Simulation summary

Formula  Space group  measured  Theory  Result
Ca₃CdO₄  Pm3̄m, No. 221  -  GGA-PBEsol  mean atomic volume 13.4 A^3/atom
zircon-type ZrSiO₄  -  shear modulus 109 GPa (zircon, single crystal, 298 K, isotropic average, nonmetamict), Young's modulus 165 GPa (zircon, ceramic, 298 K), C11 423.7 GPa (zircon, single crystal, set iii of three), C12 68.1 GPa (single crystal, 295 K, adiabatic), C13 149.5 GPa (zircon, single crystal, set iii of three)  LDA  arithmetic mean of the Voigt and Reuss shear moduli 106.7 GPa; E_VRH 278.1 GPa; single-crystal elastic constant C11 438.0 GPa; single-crystal elastic constant C12 74.45 GPa; single-crystal elastic constant C13 157.2 GPa